ZrPt2S5Se (P3m1), on the lattice of TiPt2S5Se / rVV10 (remark: doubtful: the gap is so narrow that the bands may be crossed or inverted) / calculated smallest direct gap: 0.925 eV
Cs2SnHgBr6 (R-3) / HISS / calculated smallest direct gap: 2.038 eV
In4GaP3As2 (Imm2), on the lattice of In4GaP3Sb2 / HISS / calculated smallest direct gap: 0.712 eV
lithium stannate (Cmmm, no. 65), -1.2% uniaxial strain along [100] / HSE06 / calculated smallest direct gap: 4.535 eV / strain energy per atom: 1.238 meV/atom / uniaxial stress σ (positive in tension): -3.266 GPa
K4SiGeP4 (I222, no. 23), -2% uniaxial strain along [001] / HSE06 / calculated smallest direct gap: 2.311 eV
zinc zirconate (Pnma, no. 62) / M11 / calculated smallest direct gap: 11.02 eV
RbYS2 (R-3m, no. 166), on the lattice of CsYS2 / HSE06 / calculated smallest direct gap: 3.780 eV
SnPbCl2I2 (P-1, no. 2) / HSE06 / calculated smallest direct gap: 3.043 eV
ordered GaTe0.75Se0.25 (P3m1, no. 156), at 1.5 GPa / HSE06+D3(BJ) / calculated smallest direct gap: 0.980 eV
Ga3Al2As3P2 (Cm, no. 8), +0.75% shear strain between [001] and [010] / HSE06 / calculated smallest direct gap: 2.181 eV / strain energy per atom: 0.240 meV/atom / stress in shear: 0.468 GPa
BeMg3Te4 (Cm, no. 8), -1.5% uniaxial strain along [010], other dimensions held / HSE06 / calculated smallest direct gap: 3.111 eV
KSnH (Ama2, no. 40), -1% biaxial strain in the (001) plane / HSE06 / calculated smallest direct gap: 0.921 eV / strain energy per atom: 0.632 meV/atom / average in-plane stress (σxx + σyy)/2 (tensile > 0): -0.383 GPa
Sc2InN3 (P-3m1, no. 164), at 2 GPa / r2SCAN0 / calculated smallest direct gap: 4.331 eV
Ag2Ga2STe3 (C2, no. 5), at 1.5 GPa / rSCAN / calculated smallest direct gap: 0.939 eV
Cs2Cu2Cl2IBr (Amm2, no. 38), +4.5% uniaxial strain along [001] / HSE06 / calculated smallest direct gap: 3.231 eV / strain energy per atom: 2.722 meV/atom / uniaxial stress σ (positive in tension): 0.577 GPa
InAl4P3As2 (R3m, no. 160), at 4.5 GPa / PBEsol / calculated smallest direct gap: 1.885 eV
KPbIrH6 (P3m1) / DD-r2SCANH / calculated smallest direct gap: 3.780 eV
PbHgS2 (P-3m1) / HSE06 / calculated smallest direct gap: 1.306 eV
NiAs-type BaO (P63/mmc), -1.2% uniaxial strain along [1-100] / PBEsol+D3(BJ)+SOC / calculated smallest direct gap: 2.364 eV; vs measured: unstrained BaO (NaCl type, Fm-3m): smallest direct gap = 3.98 eV (single crystal, 2 K, direct gap at X point)
ilmenite-type zinc metastannate, +3% biaxial strain in the (0001) plane / DD-r2SCANH / calculated smallest direct gap: 3.988 eV; vs measured: unstrained ZnSnO3 (R-3): optical gap = 3.7 eV (at an unstated temperature, by optical absorption)
rhombohedral double perovskite Ba2BiSbO6, +1% biaxial strain in the (0001) plane / GLLB-SC / calculated smallest direct gap: 4.274 eV
Sn4SiS4Se6 (P3m1, no. 156) / optB88-vdW / calculated smallest direct gap: 0.411 eV
In2GaAlO6 (P-6m2), at 20 GPa / HSE06 / calculated smallest direct gap: 4.611 eV
Ag3TaSSe3 (R3m, no. 160) / HSE06 / calculated smallest direct gap: 3.083 eV